Calculated properties

[optB88-vdW] CdHgTe2 (P3m1), (11-20) surface, 6.8 Å film: VBM depth below vacuum = 5.35 eV
[MACE-MPA-0 (machine-learned potential)] orthorhombic Na2La2Sb2O (100) surface (#44), 9.4 Å thick film: surface energy = 0.53 J m-2
[HSE06@PBE] CdCl2 (R-3m), sheet, 2 layers: calculated bandgap energy = 5.03 eV [lab value: bulk CdCl2 (R-3m): band gap 6.4 eV (single crystal, near-normal-incidence reflectance)]
[r2SCAN] A15 Nb3Ir: Poisson's ratio ν_H in the Hill approximation = 0.296, polycrystalline longitudinal sound velocity = 5.760 km/s, transverse wave speed c_T in a polycrystalline solid = 3.100 km/s, Θ_D (elastic) = 400.2 K [lab value: Debye temperature 409 K (A15)]
[B3LYP] monoclinic Al6As3SbP2 (#8) (remark: doubtful: it includes the strain energy of another functional's geometry): energy relative to the composition-weighted average of Al2AsSb and Al2AsP in their R3m forms = 4.144 meV/atom
[PET-OMat-S (machine-learned potential)] trigonal BaNa2S2 (#164), S-site P, substitution level 1/12: substitution energy E_sub = 3.04 eV
[r²SCAN+D4] orthorhombic indium(II) sulfide (#58): calculated bandgap energy = 1.28 eV [lab value: band gap 1.9 eV (orthorhombic)]
[r²SCAN+D3(BJ)] trigonal ordered InSe0.5S0.5 (#156), nanosheet, number of layers: 4 (remark: doubtful): VBM depth below vacuum = 6.10 eV